Simulation summary

| Compound | Symmetry | Case | Functional | Remark | Result | observed |
|---|---|---|---|---|---|---|
| intermetallic MnFe2Pt3 | P2/m | keeping the MnFe2Ni3 lattice | PET-OMat-S (machine-learned potential) | without LO-TO splitting | top zone-centre optical mode 361 cm⁻¹ | - |
| herzenbergite (tin(II) sulfide) | - | uniaxial strain ∥ [010]: -0.75% | SCAN+rVV10 | - | volume 24.5 Å³ per atom | unstrained SnS (Pnma): volume 24.31 Å³/atom (diffraction) |
| SrMnSn | P4/nmm | on the lattice of BaMnSn | r2SCAN+rVV10 | - | Γ-point frequency of the computational cell's topmost phonon branch 175.6 cm⁻¹; largest local spin magnetic moment μ_spin 4.426 μ_B | - |
| manganese hafnium bromide (MnHfBr6) | R-3 | keeping the MnPtBr6 lattice | HISS | - | magnetic moment 0.00 μ_B/atom | - |